Computed values

Task: estimate the r²SCAN+U result for double perovskite Ca2NiWO6.
Answer: crystal density 6.05 g cm⁻³ and energy relative to the most stable decomposition products -3 meV/atom

Task: estimate the Boltzmann transport with scattering in proportion to the density of states (r²SCAN's bands fitted to HSE06's, with spin-orbit coupling) result for Bi4Te3S3 (R3m) (temperature: 600, bands: hse06).
Answer: S (undoped, T = 600 K, τ⁻¹ ∝ DOS) -81 uV/K

Task: estimate the DFT (r2SCAN) result for the (20-21) surface of YMn6Sn6 (P6/mmm).
Answer: specific surface energy 0.93 J/m2

Task: estimate the DFT (r2SCAN) result for orthorhombic Pd5SnTe2 (Pbam).
Answer: compression modulus 101 GPa

Q: What does ensemble Monte Carlo (on r²SCAN's valleys corrected by HSE06, with an input set by hand) give for rhombohedral K4CdAs2 (R-3m) (bands: hse06, direction: fastest, kelvin: 300, field: 100, length: 50, screening: 0.0088) (remark: with an input chosen by hand)?
A: The transient electron drift velocity averaged over the initial 50 nm at 100 kV/cm is 3.37 10⁷ cm/s and the Monte Carlo electron mobility along the field is 1400 cm²/Vs.

Q: What does isotropic Eliashberg theory in r²SCAN give for hexagonal Ti4GeN3 (P6_3/mmc)?
A: The superconducting Tc within the isotropic approximation to Eliashberg theory is 3.7 K.

Q: What does hybrid DFT (HSE06) give for HP3-SiS2?
A: The calculated Eg^dir is 4.33 eV.

Q: What does DFT (r2SCAN) give for tetragonal LaRuSi3 (I4mm)?
A: The relative spread of the superconducting gap over the Fermi surface (r2SCAN, with any SOC correction) is 45 %, the clean-limit λL (r2SCAN, SOC-corrected where applicable) is 56 nm, the intrinsic coherence length ξ0 (r²SCAN, SOC-corrected where applicable) is 480 nm, the electron–phonon coupling constant times mean square phonon energy (r2SCAN, including any spin–orbit correction) is 302 meV² and the ω_log (r2SCAN, with any SOC correction) is 21.1 meV.

Q: What does DFT (r2SCAN) give for tetragonal LaPdZnSi2(112) surface (I-4m2)?
A: The specific surface energy is 1.29 J/m2.

Task: estimate the DFT (r2SCAN) result for hexagonal ZrMn6Si6 (P6/mmm).
Answer: total magnetic moment per atom 0.00 μB/atom

Q: What does DFT (r2SCAN) give for cubic Pt7Cu (Fm-3m)?
A: The crystal density is 19.95 g cm⁻³, the energy relative to the most stable decomposition products is -10 meV/atom, the atomization energy per atom is 5.52 eV/atom and the electronic DOS g(EF) is 1.17 per eV per atom.
Experimentally, it has a density of 19.958 g/cm³ (kitagohaite, Ca7Ge type, calculated from X-ray cell).

Q: What does the Boltzmann equation for a metal (r²SCAN, scaled by Ziman's formula, with PBEsol's spin-orbit correction) give for Nb3Te (Pm-3n)?
A: The phonon-limited resistivity at 77 K from the Ziman formula (r2SCAN, including any spin-orbit correction) is 5.03 uOhm cm.

Q: What does a fit to the RPA's screening (on r²SCAN's bands) give for rhombohedral Sr6ScGa(BO3)6 (R-3)?
A: The screening wave vector is 1.45 Å⁻¹.

Q: What does DFT (r2SCAN) give for hexagonal Y5Si3 (P6_3/mcm)?
A: The r2SCAN resistivity of a square wire of width 8 nm at room temperature, including any spin-orbit correction is 169.5 uOhm cm, the Drude scattering time τ at room temperature is 12.7 fs, the phonon-limited resistivity at 77 K from the Ziman formula (r2SCAN, including any spin-orbit correction) is 23.03 uOhm cm, the plasma energy ħω_p (r2SCAN) is 1.70 eV, the r2SCAN phonon-limited temperature coefficient of resistivity α at room temperature with any correction for spin-orbit coupling is 0.360 % per K and the resistivity anisotropy ρ_max/ρ_min (r2SCAN, with any spin-orbit correction) is 1.05.

Q: What does DFT (r2SCAN) give for hexagonal CaNi2Zn3 (P6/mmm)?
A: The compression modulus is 98 GPa.

Q: What does DFT (r2SCAN) give for rhombohedral Ti2Mo2C3 (R-3m)?
A: The average volume per atom is 11.1 A^3/atom.

Task: estimate the DFT (r2SCAN) result for cubic ScTi2W (Fm-3m).
Answer: calculated bandgap 0.00 eV

Task: estimate the r²SCAN+rVV10 result for orthorhombic Hf2ZrN4 (Cmcm).
Answer: average volume per atom 11.9 A^3/atom

Q: What does HSE06+D3 give for Sn5Te4S (R3m) (remark: without spin-orbit coupling)?
A: The calculated bandgap is 0.00 eV.

Task: estimate the DFT (r2SCAN) result for triclinic Fe4Ni3 (P-1).
Answer: principal plasma energy ratio ħω_p,mid/ħω_p,max 0.99, α_sol (flat surface) 35 %, visible light transmittance of a film 10 nm thick 19 %, localised surface plasmon Q factor (−ε1/ε2) for 633 nm light 0.14, 633 nm reflectivity 59 % and polarization contrast in reflectance at 633 nm 3 points

Q: What does DFT (r2SCAN) give for α-Zn2V2O7?
A: The crystal density is 3.95 g cm⁻³, the energy relative to the most stable decomposition products is -20 meV/atom and the atomization energy per atom is 5.17 eV/atom.

Q: What does DFT (PBEsol) give for rhombohedral InGeTe (R-3m)?
A: The G is 17 GPa and the Young's modulus is 41 GPa.

Q: What does DFT (r2SCAN) give for the (10-10) surface of SrGe4O9 (P321)?
A: The specific surface energy is 1.15 J/m2.

Task: estimate the DFT (r2SCAN) result for tetragonal MnAl3(213) surface (I4/mmm).
Answer: work function Φ 4.25 eV

Q: What does DFT (r2SCAN) give for the (131) surface of Sc6SiSe5 (C2/m)?
A: The specific surface energy is 0.63 J/m2.

Q: What does r²SCAN+D4 give for monoclinic BiS2 (C2/m)?
A: The compression modulus is 35 GPa.
As measured, BiS2 (C2/m) has a bulk modulus of 35.5 GPa (monoclinic high-pressure phase, powder XRD in diamond anvil cell).

Q: What does DFT (r2SCAN) give for chalcopyrite ZnSnAs2(100) surface?
A: The specific surface energy is 0.71 J/m2.

Task: estimate the DFT (r2SCAN) result for Cr2SiO4 (Fddd) (remark: without scattering by spins).
Answer: lattice thermal conductivity κa at room temperature from r2SCAN BTE calculations 18.67 W m⁻¹ K⁻¹, κph(300 K) parallel to b from the Peierls–Boltzmann equation at the r²SCAN level 7.64 W m⁻¹ K⁻¹, κph ∥ c (300 K, BTE, r2SCAN) 24.25 W m⁻¹ K⁻¹, r2SCAN-BTE orientationally averaged lattice thermal conductivity at room temperature in the isotopically pure limit 16.98 W m⁻¹ K⁻¹ and largest principal value of the r2SCAN BTE lattice thermal conductivity tensor at room temperature 24.25 W m⁻¹ K⁻¹

Q: What does hybrid DFT (HSE06) give for monoclinic Be2Ge2As3P (C2)?
A: The calculated Eg^dir is 1.71 eV.

Task: estimate the DFT (r2SCAN) result for tetragonal Sc2TiIr5B2(201) surface (P4/mbm).
Answer: specific surface energy 2.37 J/m2

Q: What does hybrid DFT (HSE06) give for monoclinic BaSr5O6 (C2/m)?
A: The calculated Eg^dir is 4.42 eV.

Task: estimate the r²SCAN+U result for monoclinic MgFeGe2O6 (C2/c).
Answer: compression modulus 132 GPa